Relaxed structures from a DFT study of interstitial Fe in Si2CN4 (Aea2)

They can include metastable forms and reference structures, such as a clean host or a free molecule. Learned potentials proposed many of the starting structures, and made any amorphous part.

A periodic cell (C12FeN48Si24, charge -2, net moment 2 μB), relaxed in HSE06 with forces of up to 0.22 eV/Å left:
85
Lattice="10.9346 0 0 5.4673 -6.963 -7.2743 5.4673 6.963 -7.2743" pbc="T T T"
C 16.449 -0.044 -14.312
C 11.387 0.066 -14.313
C 13.455 0.087 -12.568
N 13.701 -1.177 -12.37
C 19.161 0.049 -11.863
N 19.305 -1.144 -11.843
N 13.494 1.115 -11.803
N 19.002 1.239 -11.818
Si 7.671 -4.276 -9.692
Si 13.157 -4.12 -9.709
Si 10.396 -2.842 -9.679
Si 15.886 -2.823 -9.703
Si 11.472 2.808 -9.695
Si 16.922 2.828 -9.689
Si 14.208 4.147 -9.708
Si 8.701 4.245 -9.613
N 16.241 -1.181 -9.453
C 16.371 0.01 -9.489
N 16.51 1.201 -9.465
N 10.748 -1.2 -9.418
C 10.94 -0.014 -9.441
N 11.116 1.172 -9.396
N 17.082 -3.801 -8.953
N 8.894 -3.25 -8.952
N 7.518 3.122 -8.958
N 10.254 3.776 -8.956
N 11.643 -3.788 -8.934
N 14.366 -3.164 -8.935
N 12.985 3.2 -8.938
N 15.718 3.81 -8.937
Si 5.943 -4.212 -7.265
Si 11.497 -4.174 -7.259
Si 8.711 -2.915 -7.282
Si 14.212 -2.791 -7.258
Si 7.656 2.737 -7.287
Si 13.19 2.865 -7.262
Si 10.408 4.095 -7.284
Si 15.941 4.251 -7.26
C 8.161 -0.094 -7.063
N 7.923 1.08 -7.059
Fe 7.672 6.31 -7.058
N 5.339 -5.761 -7.026
N 11.234 -5.833 -7.03
N 8.395 -1.267 -7.019
N 13.806 -1.155 -7.038
C 13.701 0.04 -7.048
N 13.593 1.235 -7.011
N 10.746 5.743 -6.998
N 5.56 5.788 -7.011
N 7.486 -3.841 -6.532
N 12.989 -3.747 -6.492
N 10.233 -3.26 -6.519
N 15.721 -3.118 -6.503
N 6.152 3.138 -6.531
N 11.665 3.189 -6.521
N 8.943 3.595 -6.531
N 14.389 3.862 -6.521
Si 7.662 -4.249 -4.855
Si 10.38 -2.831 -4.856
Si 8.704 4.206 -4.917
Si 13.157 -4.088 -4.805
Si 4.944 -2.792 -4.816
Si 6.004 2.843 -4.848
Si 11.459 2.843 -4.844
Si 14.194 4.175 -4.834
N 10.74 -1.179 -4.664
C 10.907 0.011 -4.662
C 5.497 0.023 -4.567
N 5.674 1.208 -4.553
N 11.055 1.202 -4.636
N 5.343 -1.166 -4.537
N 6.15 -3.792 -4.089
N 11.621 -3.754 -4.087
N 8.873 -3.202 -4.106
N 3.406 -3.075 -4.053
N 7.508 3.238 -4.093
N 12.968 3.201 -4.091
N 4.775 3.792 -4.088
N 10.225 3.823 -4.115
N 2.576 1.066 -2.35
N 8.372 -1.175 -2.192
C 8.226 0.016 -2.227
N 8.065 1.204 -2.232
N 2.828 -1.215 -1.706
C 2.575 0.066 -1.548

A periodic cell (C12FeN48Si24, charge -3, net moment 3 μB), relaxed in HSE06 with forces of up to 0.30 eV/Å left:
85
Lattice="10.9346 0 0 5.4673 -6.963 -7.2743 5.4673 6.963 -7.2743" pbc="T T T"
C 16.447 -0.009 -14.309
C 11.362 0.082 -14.344
C 13.529 -0.08 -12.422
N 19.343 -1.143 -11.867
C 19.175 0.045 -11.887
N 13.484 1.088 -11.795
N 18.988 1.229 -11.841
N 13.843 -1.172 -11.73
Si 7.675 -4.277 -9.728
Si 13.149 -4.152 -9.699
Si 15.89 -2.851 -9.7
Si 10.388 -2.841 -9.684
Si 11.463 2.805 -9.701
Si 16.935 2.805 -9.689
Si 14.205 4.112 -9.723
Si 8.713 4.267 -9.639
C 16.42 -0.029 -9.478
N 16.581 1.161 -9.465
N 10.721 -1.198 -9.417
N 16.29 -1.219 -9.422
C 10.919 -0.014 -9.446
N 11.084 1.172 -9.398
N 17.093 -3.83 -8.954
N 8.886 -3.251 -8.951
N 7.522 3.151 -8.956
N 11.637 -3.779 -8.934
N 14.371 -3.205 -8.93
N 12.971 3.197 -8.938
N 10.246 3.766 -8.942
N 15.709 3.762 -8.949
Si 5.944 -4.214 -7.26
Si 11.485 -4.141 -7.259
Si 8.69 -2.884 -7.283
Si 14.219 -2.797 -7.267
Si 7.665 2.805 -7.274
Si 13.16 2.864 -7.266
Si 10.387 4.134 -7.276
Si 15.928 4.263 -7.282
N 8.372 -1.219 -7.062
N 13.825 -1.154 -7.067
C 8.192 -0.033 -7.065
C 13.673 0.035 -7.066
N 5.439 5.818 -7.102
Fe 7.697 6.516 -7.137
N 11.198 -5.792 -7.012
N 5.311 -5.736 -6.971
N 8.018 1.155 -7.022
N 13.514 1.223 -7.015
N 10.779 5.773 -7.012
N 7.484 -3.824 -6.531
N 12.981 -3.731 -6.497
N 10.225 -3.219 -6.527
N 15.725 -3.105 -6.513
N 6.15 3.163 -6.527
N 11.634 3.202 -6.526
N 8.886 3.76 -6.512
N 14.381 3.832 -6.531
Si 7.664 -4.316 -4.855
Si 6.006 2.827 -4.851
Si 11.463 2.83 -4.853
Si 14.205 4.17 -4.853
Si 13.154 -4.095 -4.817
Si 4.949 -2.809 -4.825
Si 10.369 -2.846 -4.848
Si 8.703 4.231 -4.816
C 10.929 -0.012 -4.667
N 11.102 1.173 -4.687
N 10.736 -1.199 -4.626
C 5.471 0.009 -4.587
N 5.629 1.196 -4.596
N 5.339 -1.181 -4.54
N 6.145 -3.803 -4.092
N 11.618 -3.774 -4.092
N 8.867 -3.225 -4.116
N 3.414 -3.107 -4.07
N 7.517 3.149 -4.093
N 12.962 3.234 -4.111
N 10.23 3.745 -4.09
N 4.781 3.787 -4.092
N 2.625 1.072 -2.533
N 8.372 -1.203 -2.223
C 8.207 -0.016 -2.21
N 8.02 1.168 -2.166
N 2.909 -1.172 -1.836
C 2.521 0.091 -1.695

A periodic cell (C12FeN48Si24, charge -4, net moment 4 μB), relaxed in HSE06 with forces of up to 0.11 eV/Å left:
85
Lattice="10.9346 0 0 5.4673 -6.963 -7.2743 5.4673 6.963 -7.2743" pbc="T T T"
C 11.187 -0.069 -14.309
Fe 13.187 -0.085 -14.287
C 16.45 -0.024 -14.334
C 13.707 -0.001 -12.326
N 19.29 -1.202 -11.85
C 19.136 -0.014 -11.893
N 18.949 1.171 -11.85
N 13.542 1.145 -11.668
N 13.933 -1.124 -11.646
Si 7.691 -4.292 -9.705
Si 13.149 -4.14 -9.712
Si 15.905 -2.85 -9.683
Si 10.386 -2.846 -9.682
Si 11.477 2.797 -9.712
Si 16.934 2.822 -9.674
Si 14.197 4.123 -9.718
Si 8.739 4.266 -9.669
C 10.94 -0.024 -9.472
N 10.757 -1.209 -9.434
N 16.298 -1.21 -9.398
C 16.424 -0.018 -9.449
N 11.092 1.163 -9.433
N 16.582 1.173 -9.429
N 7.519 3.186 -8.954
N 11.638 -3.782 -8.935
N 17.109 -3.821 -8.943
N 8.883 -3.208 -8.94
N 14.377 -3.218 -8.93
N 12.977 3.184 -8.931
N 10.255 3.726 -8.945
N 15.699 3.78 -8.947
Si 5.953 -4.274 -7.263
Si 11.478 -4.159 -7.262
Si 8.694 -2.857 -7.27
Si 14.231 -2.853 -7.259
Si 13.13 2.802 -7.264
Si 7.67 2.869 -7.271
Si 10.399 4.128 -7.289
Si 15.835 4.281 -7.265
C 8.194 0.008 -7.057
C 13.629 -0.035 -7.076
N 13.431 1.145 -7.062
N 10.866 5.747 -7.051
N 15.782 5.906 -7.066
N 5.298 -5.769 -7.023
N 11.181 -5.803 -7.018
N 8.378 -1.181 -7.037
N 13.813 -1.218 -7.044
N 8.016 1.198 -7.031
N 7.492 -3.804 -6.516
N 12.982 -3.781 -6.5
N 10.238 -3.208 -6.525
N 15.743 -3.137 -6.523
N 11.616 3.165 -6.52
N 6.161 3.258 -6.528
N 14.362 3.693 -6.493
N 8.907 3.79 -6.502
Si 6.014 2.854 -4.866
Si 7.696 -4.282 -4.84
Si 13.161 -4.144 -4.819
Si 4.956 -2.822 -4.845
Si 10.394 -2.845 -4.845
Si 11.46 2.82 -4.837
Si 14.186 4.119 -4.844
Si 8.732 4.279 -4.809
C 10.94 -0.017 -4.65
N 5.662 1.203 -4.663
N 11.061 1.173 -4.662
N 5.335 -1.173 -4.616
N 10.79 -1.209 -4.625
C 5.482 0.015 -4.649
N 6.174 -3.777 -4.092
N 11.628 -3.791 -4.087
N 3.448 -3.194 -4.086
N 8.886 -3.183 -4.114
N 7.518 3.2 -4.1
N 12.949 3.211 -4.09
N 4.772 3.769 -4.084
N 10.242 3.75 -4.076
N 2.648 1.085 -2.522
N 8.3 -1.203 -2.273
C 8.17 -0.014 -2.249
N 8.004 1.174 -2.214
N 3.031 -1.139 -2.122
C 2.778 0.084 -1.669

A periodic cell (C12FeN48Si24, charge +1, net moment 3 μB), relaxed in HSE06 with forces of up to 0.10 eV/Å left:
85
Lattice="10.9346 0 0 5.4673 -6.963 -7.2743 5.4673 6.963 -7.2743" pbc="T T T"
C 10.891 0.03 -14.284
C 16.459 -0.026 -14.32
N 18.879 -1.317 -11.871
N 14.227 -1.075 -11.885
Fe 16.901 -1.148 -11.895
C 18.693 -0.066 -11.937
C 13.761 0.05 -11.901
N 19.095 1.104 -11.945
N 13.374 1.176 -11.871
Si 7.686 -4.179 -9.667
Si 13.144 -4.084 -9.717
Si 10.387 -2.752 -9.705
Si 15.897 -2.838 -9.695
N 16.354 -1.172 -9.738
Si 16.938 2.826 -9.664
Si 11.466 2.878 -9.699
Si 8.722 4.145 -9.692
Si 14.21 4.184 -9.705
N 10.719 -1.118 -9.457
C 16.436 0.021 -9.49
C 10.902 0.068 -9.481
N 11.087 1.252 -9.453
N 16.537 1.191 -9.3
N 11.634 -3.71 -8.967
N 14.381 -3.142 -8.952
N 17.102 -3.77 -8.93
N 8.887 -3.162 -8.948
N 7.526 3.157 -8.932
N 12.981 3.233 -8.95
N 15.724 3.818 -8.944
N 10.259 3.858 -8.933
Si 5.987 -4.128 -7.252
Si 11.481 -4.138 -7.316
Si 8.74 -2.815 -7.265
Si 14.186 -2.822 -7.26
Si 7.677 2.819 -7.251
Si 13.152 2.802 -7.296
Si 10.432 4.133 -7.251
Si 15.863 4.174 -7.26
N 11.106 -5.822 -7.215
C 13.654 -0.016 -7.07
N 13.548 1.177 -7.086
N 5.6 -5.748 -7
N 8.432 -1.174 -6.993
N 13.761 -1.209 -7.013
C 8.237 0.01 -7.002
N 8.044 1.195 -6.962
N 5.25 5.806 -6.97
N 10.896 5.743 -6.756
N 7.506 -3.762 -6.515
N 12.983 -3.832 -6.528
N 10.245 -3.254 -6.518
N 15.712 -3.134 -6.52
N 11.627 3.11 -6.527
N 6.163 3.216 -6.52
N 8.901 3.812 -6.524
N 14.351 3.771 -6.521
Si 11.484 2.691 -4.858
Si 8.771 4.192 -4.859
Si 13.166 -4.235 -4.844
Si 7.644 -4.109 -4.841
Si 10.432 -2.901 -4.843
Si 4.908 -2.76 -4.842
Si 5.992 2.882 -4.844
Si 14.144 4.102 -4.846
N 10.854 -1.284 -4.589
N 5.19 -1.105 -4.598
C 10.937 -0.092 -4.612
C 5.435 0.07 -4.595
N 11.014 1.108 -4.584
N 5.679 1.247 -4.543
N 11.626 -3.901 -4.088
N 6.156 -3.691 -4.091
N 3.415 -3.21 -4.087
N 8.912 -3.217 -4.091
N 12.998 3.034 -4.094
N 7.507 3.318 -4.1
N 10.313 3.774 -4.127
N 4.755 3.858 -4.111
C 8.217 0.053 -2.264
N 2.841 -1.199 -2.178
N 8.387 -1.135 -2.238
N 8.044 1.242 -2.249
C 2.709 -0.01 -2.134
N 2.576 1.178 -2.026

A periodic cell (C12FeN48Si24, charge -1, net moment 3 μB), relaxed in DD-RSH-CAM with forces of up to 0.42 eV/Å left:
85
Lattice="10.9346 0 0 5.4673 -6.963 -7.2743 5.4673 6.963 -7.2743" pbc="T T T"
C 10.898 0.022 -14.346
C 16.424 -0.009 -14.339
C 13.613 0.106 -12.457
N 13.816 -1.149 -12.155
N 19.324 -1.146 -11.886
C 19.148 0.036 -11.906
N 18.974 1.217 -11.89
N 13.456 1.144 -11.74
Si 7.67 -4.279 -9.685
Si 13.145 -4.127 -9.697
Si 10.387 -2.832 -9.677
Si 15.877 -2.826 -9.695
Si 11.468 2.799 -9.694
Si 16.925 2.806 -9.693
Si 14.198 4.147 -9.698
Si 8.706 4.216 -9.627
N 16.215 -1.185 -9.478
C 10.924 -0.012 -9.463
C 16.38 -0.006 -9.507
N 16.556 1.172 -9.484
N 10.702 -1.185 -9.446
N 11.126 1.162 -9.422
N 11.642 -3.76 -8.926
N 17.093 -3.774 -8.932
N 8.898 -3.27 -8.933
N 14.368 -3.192 -8.922
N 7.5 3.142 -8.943
N 12.966 3.221 -8.927
N 10.244 3.749 -8.938
N 15.704 3.764 -8.929
Si 5.97 -4.132 -7.267
Si 11.487 -4.148 -7.261
Si 8.707 -2.888 -7.275
Si 14.204 -2.789 -7.259
Si 7.667 2.76 -7.279
Si 13.157 2.848 -7.264
Si 10.412 4.109 -7.283
Si 15.894 4.158 -7.265
N 5.473 -5.751 -7.052
N 11.278 -5.829 -7.054
N 8.371 -1.235 -7.059
N 13.853 -1.145 -7.072
C 8.182 -0.06 -7.072
C 13.685 0.034 -7.072
N 7.99 1.119 -7.045
N 13.519 1.214 -7.031
N 5.41 5.787 -7.046
N 10.619 5.798 -7.031
Fe 8.296 6.177 -7.002
N 7.476 -3.807 -6.509
N 12.97 -3.723 -6.491
N 10.218 -3.26 -6.507
N 15.702 -3.159 -6.49
N 6.17 3.186 -6.508
N 11.657 3.228 -6.501
N 8.903 3.714 -6.528
N 14.378 3.811 -6.503
Si 8.714 4.209 -4.851
Si 7.666 -4.226 -4.829
Si 13.148 -4.097 -4.815
Si 4.936 -2.797 -4.808
Si 10.383 -2.823 -4.847
Si 6.002 2.833 -4.831
Si 11.466 2.827 -4.835
Si 14.188 4.161 -4.818
N 10.725 -1.174 -4.682
C 10.916 0.005 -4.69
N 11.085 1.184 -4.681
N 5.301 -1.159 -4.589
C 5.475 0.019 -4.61
N 5.67 1.194 -4.597
N 6.153 -3.768 -4.078
N 11.626 -3.748 -4.08
N 8.884 -3.194 -4.088
N 3.414 -3.125 -4.051
N 7.5 3.23 -4.081
N 12.963 3.208 -4.074
N 4.767 3.777 -4.08
N 10.224 3.77 -4.09
N 2.486 1.05 -2.375
N 8.419 -1.163 -2.177
C 8.219 0.012 -2.227
N 8.019 1.187 -2.232
N 2.881 -1.216 -1.78
C 2.681 0.068 -1.586

A periodic cell (C12FeN48Si24, charge -2, net moment 2 μB), relaxed in DD-RSH-CAM with forces of up to 0.12 eV/Å left:
85
Lattice="10.9346 0 0 5.4673 -6.963 -7.2743 5.4673 6.963 -7.2743" pbc="T T T"
C 11.312 0.091 -14.362
C 16.428 -0.036 -14.336
C 13.513 0.094 -12.449
N 13.775 -1.165 -12.295
N 19.328 -1.142 -11.874
C 19.155 0.038 -11.89
N 18.966 1.216 -11.848
N 13.511 1.137 -11.724
Si 7.681 -4.269 -9.691
Si 13.156 -4.123 -9.697
Si 10.395 -2.839 -9.669
Si 15.892 -2.832 -9.688
Si 11.475 2.808 -9.687
Si 16.925 2.818 -9.682
Si 14.21 4.152 -9.697
Si 8.707 4.222 -9.62
N 16.213 -1.179 -9.477
C 10.936 -0.013 -9.46
C 16.373 0.002 -9.507
N 16.542 1.181 -9.487
N 10.723 -1.188 -9.442
N 11.136 1.162 -9.422
N 11.651 -3.766 -8.918
N 17.107 -3.782 -8.933
N 8.905 -3.264 -8.924
N 14.376 -3.186 -8.92
N 7.509 3.137 -8.938
N 12.977 3.225 -8.923
N 10.245 3.746 -8.934
N 15.711 3.781 -8.928
Si 5.93 -4.209 -7.256
Si 11.492 -4.17 -7.252
Si 8.705 -2.911 -7.26
Si 7.654 2.746 -7.271
Si 13.183 2.858 -7.256
Si 10.409 4.097 -7.272
Si 15.929 4.252 -7.261
Si 14.212 -2.795 -7.25
N 11.227 -5.835 -7.055
N 16.204 -5.739 -7.055
N 13.816 -1.153 -7.064
C 8.159 -0.086 -7.068
C 13.685 0.032 -7.071
N 7.899 1.079 -7.068
N 5.495 5.808 -7.07
N 8.413 -1.25 -7.03
N 13.549 1.216 -7.041
N 10.704 5.762 -7.028
Fe 7.691 6.301 -7.041
N 7.473 -3.835 -6.508
N 12.978 -3.737 -6.482
N 10.225 -3.272 -6.501
N 15.716 -3.117 -6.489
N 6.165 3.179 -6.505
N 11.669 3.209 -6.503
N 8.941 3.611 -6.51
N 14.394 3.822 -6.501
Si 8.719 4.198 -4.882
Si 7.672 -4.234 -4.83
Si 13.157 -4.102 -4.805
Si 4.943 -2.793 -4.809
Si 10.387 -2.829 -4.844
Si 6.005 2.84 -4.834
Si 11.471 2.833 -4.833
Si 14.198 4.17 -4.827
N 10.73 -1.173 -4.685
C 10.921 0.006 -4.68
N 11.094 1.186 -4.66
N 5.305 -1.155 -4.556
C 5.486 0.023 -4.586
N 5.689 1.197 -4.581
N 6.163 -3.769 -4.073
N 11.634 -3.741 -4.074
N 8.888 -3.198 -4.088
N 7.503 3.248 -4.077
N 12.964 3.226 -4.076
N 4.769 3.774 -4.072
N 10.228 3.78 -4.09
N 3.424 -3.128 -4.046
N 2.587 1.068 -2.423
N 8.393 -1.163 -2.209
C 8.222 0.017 -2.238
N 8.034 1.194 -2.247
N 2.864 -1.215 -1.787
C 2.635 0.062 -1.643

A periodic cell (C12FeN48Si24, charge -3, net moment 1 μB), relaxed in DD-RSH-CAM with forces of up to 0.16 eV/Å left:
85
Lattice="10.9346 0 0 5.4673 -6.963 -7.2743 5.4673 6.963 -7.2743" pbc="T T T"
C 11.392 0.034 -14.333
C 16.428 -0.037 -14.333
C 13.512 0.096 -12.543
N 13.737 -1.161 -12.185
N 19.319 -1.154 -11.87
C 19.156 0.027 -11.892
N 13.506 1.136 -11.772
N 18.969 1.206 -11.85
Si 7.673 -4.275 -9.68
Si 13.156 -4.131 -9.705
Si 10.397 -2.841 -9.671
Si 15.884 -2.829 -9.694
Si 11.476 2.81 -9.689
Si 16.927 2.823 -9.675
Si 14.211 4.14 -9.697
Si 8.7 4.256 -9.611
N 10.736 -1.19 -9.452
N 16.2 -1.174 -9.469
C 10.943 -0.015 -9.471
C 16.369 0.005 -9.504
N 16.553 1.181 -9.484
N 11.13 1.162 -9.425
N 11.652 -3.771 -8.918
N 17.1 -3.764 -8.934
N 8.906 -3.249 -8.927
N 14.373 -3.199 -8.92
N 7.512 3.138 -8.941
N 12.977 3.216 -8.919
N 10.246 3.747 -8.936
N 15.707 3.775 -8.925
Si 5.96 -4.221 -7.255
Si 11.491 -4.173 -7.251
Si 8.719 -2.89 -7.264
Si 14.217 -2.814 -7.25
Si 7.657 2.766 -7.273
Si 13.179 2.85 -7.252
Si 10.4 4.096 -7.273
Si 15.929 4.27 -7.255
N 11.226 -5.835 -7.054
N 13.811 -1.17 -7.065
C 8.181 -0.064 -7.076
C 13.674 0.015 -7.076
N 7.897 1.093 -7.071
N 5.339 5.834 -7.068
Fe 7.773 6.379 -7.06
N 5.383 -5.756 -7.039
N 8.465 -1.221 -7.042
N 13.53 1.198 -7.049
N 10.719 5.759 -7.024
N 7.484 -3.779 -6.507
N 12.98 -3.749 -6.481
N 10.236 -3.263 -6.5
N 15.715 -3.138 -6.491
N 6.168 3.177 -6.509
N 11.664 3.206 -6.504
N 8.943 3.611 -6.507
N 14.394 3.795 -6.496
Si 8.695 4.238 -4.884
Si 7.675 -4.249 -4.844
Si 13.161 -4.108 -4.8
Si 4.943 -2.803 -4.814
Si 10.39 -2.833 -4.839
Si 6.005 2.841 -4.842
Si 11.462 2.839 -4.832
Si 14.197 4.154 -4.829
N 10.741 -1.177 -4.678
C 10.923 0.004 -4.678
N 11.085 1.185 -4.666
N 5.305 -1.159 -4.575
C 5.476 0.021 -4.601
N 5.67 1.196 -4.597
N 6.165 -3.762 -4.07
N 11.636 -3.749 -4.072
N 8.892 -3.201 -4.088
N 7.502 3.223 -4.083
N 12.961 3.216 -4.074
N 4.768 3.767 -4.068
N 10.221 3.786 -4.094
N 3.425 -3.129 -4.044
N 2.565 1.073 -2.396
N 8.371 -1.175 -2.224
C 8.21 0.006 -2.237
N 8.025 1.184 -2.236
N 2.856 -1.2 -1.798
C 2.599 0.083 -1.568

A periodic cell (C12FeN48Si24, charge -3, net moment 3 μB), relaxed in DD-RSH-CAM with forces of up to 0.21 eV/Å left:
85
Lattice="10.9346 0 0 5.4673 -6.963 -7.2743 5.4673 6.963 -7.2743" pbc="T T T"
C 11.247 -0.022 -14.351
C 16.433 0.005 -14.334
C 13.624 -0.053 -12.3
N 19.356 -1.152 -11.909
C 19.156 0.022 -11.924
N 18.937 1.194 -11.884
N 13.486 1.11 -11.686
N 13.884 -1.166 -11.643
Si 7.685 -4.271 -9.728
Si 13.145 -4.15 -9.691
Si 15.899 -2.85 -9.68
Si 10.383 -2.834 -9.678
Si 11.455 2.806 -9.688
Si 16.934 2.805 -9.68
Si 14.195 4.118 -9.706
Si 8.714 4.269 -9.654
N 10.702 -1.185 -9.451
C 10.912 -0.01 -9.472
C 16.428 -0.029 -9.486
N 16.611 1.151 -9.478
N 16.282 -1.21 -9.432
N 11.088 1.167 -9.424
N 11.642 -3.754 -8.922
N 17.115 -3.808 -8.933
N 8.893 -3.247 -8.927
N 14.384 -3.233 -8.915
N 7.504 3.188 -8.938
N 12.955 3.212 -8.92
N 15.69 3.737 -8.934
N 10.233 3.751 -8.926
Si 5.971 -4.227 -7.257
Si 11.482 -4.134 -7.254
Si 8.695 -2.872 -7.264
Si 14.224 -2.817 -7.258
Si 7.666 2.827 -7.266
Si 13.136 2.833 -7.259
Si 10.38 4.144 -7.272
Si 15.881 4.217 -7.27
N 13.846 -1.171 -7.075
C 8.192 -0.019 -7.07
C 13.657 0.005 -7.086
N 8.012 1.163 -7.052
N 13.462 1.181 -7.057
N 16.091 5.832 -7.1
Fe 7.923 6.687 -7.066
N 5.385 -5.768 -7.028
N 11.218 -5.793 -7.043
N 8.376 -1.2 -7.049
N 10.719 5.801 -7.033
N 7.497 -3.824 -6.503
N 12.975 -3.734 -6.489
N 10.224 -3.228 -6.506
N 15.722 -3.16 -6.504
N 6.163 3.203 -6.506
N 11.626 3.221 -6.51
N 8.884 3.779 -6.493
N 14.371 3.753 -6.502
Si 7.678 -4.303 -4.819
Si 13.152 -4.117 -4.816
Si 4.949 -2.825 -4.827
Si 10.382 -2.834 -4.834
Si 6.005 2.823 -4.839
Si 11.46 2.83 -4.84
Si 8.712 4.236 -4.788
Si 14.198 4.153 -4.842
N 10.741 -1.185 -4.654
C 10.933 -0.005 -4.681
N 11.101 1.173 -4.7
N 5.305 -1.177 -4.609
C 5.467 0.002 -4.631
N 5.661 1.179 -4.635
N 6.164 -3.775 -4.07
N 11.629 -3.764 -4.077
N 3.436 -3.178 -4.068
N 8.884 -3.216 -4.094
N 7.505 3.175 -4.076
N 12.943 3.261 -4.094
N 10.227 3.726 -4.063
N 4.766 3.757 -4.076
N 2.603 1.086 -2.625
N 8.378 -1.192 -2.224
C 8.194 -0.015 -2.225
N 7.987 1.159 -2.205
N 2.958 -1.145 -2.011
C 2.669 0.124 -1.752
